DFT results

| Compound | Symmetry | Case | Functional | Remark | Theoretical electronic band gap [eV] | measured |
|---|---|---|---|---|---|---|
| Ca1 F6 Pd1 | Fm-3m | biaxially strained by +3% in the (111) plane | LDA | - | 1.99 | - |
| Be1 O2 Rb2 | Ibam | - | HSE | - | 3.37 | - |
| antiperovskite La3InC | - | - | r²SCAN | - | 0.00 | - |
| Ag1 K3 O2 Rb2 Te1 | Pmm2 | - | RS-DDH | - | 3.66 | - |
| Al3 N2 P1 | P3m1 | [0001]–[11-20] shear strain: +1.5% | HISS | doubtful | 0.40 | - |
| LiBO2 | C2/c | - | PBEsol0 | - | 8.38 | LiBO2 (P21/c): optical gap 7.56 eV (vacuum-UV transmission cutoff) |
| ScAuGe | F-43m | -1.6% uniaxial strain along [111] | HSE | - | 0.39 | - |
| Mg1 Na1 O4 P1 | I-4 | 20 GPa | M08-HX | - | 10.03 | - |